DFT results

In experiments on YOF (R-3m), the volume is 13.10 Å³/atom (diffraction). cubic yttrium oxyfluoride (F-43m) was studied in SevenNet-l3i5 (machine-learned potential), where its atomic volume equals 13.4 Å^3/atom. Pb4C3Ge (P-43m) was studied in r²SCAN, where its atomic volume equals 21.8 Å^3/atom. Within PET-OMat-S+D3(BJ) (machine-learned potential), YTaBr7Cl (P1) is found to have an atomic volume of 32.1 Å^3/atom. Within PBEsol, CuAl3 (I4/mmm) is found to have an atomic volume of 14.8 Å^3/atom. half-Heusler titanium cobalt antimonide (-3% biaxial strain in the (111) plane) was studied in PBEsol, where its atomic volume equals 15.9 Å^3/atom. Pr3Co4Al4 (Cmcm) was studied in PBE, where its atomic volume equals 19.0 Å^3/atom. NiRuSi (F-43m) was studied in rSCAN, where its atomic volume equals 13.7 Å^3/atom. distrontium rhodate (Sr2RhO4) (I4/mmm) (at 6 GPa) was studied in PET-OMat-S (machine-learned potential), where its atomic volume equals 13.4 Å^3/atom. Measurements on Os (P63/mmc) at ambient pressure find a volume of 13.99 Å³/atom (diffraction). Within PET-MAD-S 1.6 (machine-learned potential), osmium (Os) (P6_3/mmc) (at 2.5 GPa) is found to have an atomic volume of 14.0 Å^3/atom. PtRh5B6 (R32) (-0.5% biaxial strain in the (0001) plane) was studied in MACE-MPA-0 (machine-learned potential), where its atomic volume equals 10.3 Å^3/atom. MgHgSe2 (P3m1) (-1.5% uniaxial strain along [1-100]) was studied in PBEsol, where its atomic volume equals 27.5 Å^3/atom. In experiments on LiFeP2O7 (P21), the volume is 11.51 Å³/atom (diffraction). Within PBE, lithium iron(III) pyrophosphate (LiFeP2O7) (P2_1) (spins alternating (001) planes) is found to have an atomic volume of 12.3 Å^3/atom. When HfSi (Pnma) is measured, the volume is 16.97 Å³/atom (diffraction). Within PBE, HfSi (Cmmm) is found to have an atomic volume of 17.7 Å^3/atom. Nb4Al3C6 (P63/mmc) was studied in MACE-MPA-0 (machine-learned potential), where its atomic volume equals 11.4 Å^3/atom. Within PBE, Cd3PbTe4 (R3m) is found to have an atomic volume of 39.1 Å^3/atom. Zn2MnLa (P4/mmm) (-1% uniaxial strain along [100]) was studied in CHGNet 0.3.0 (machine-learned potential), where its atomic volume equals 20.1 Å^3/atom.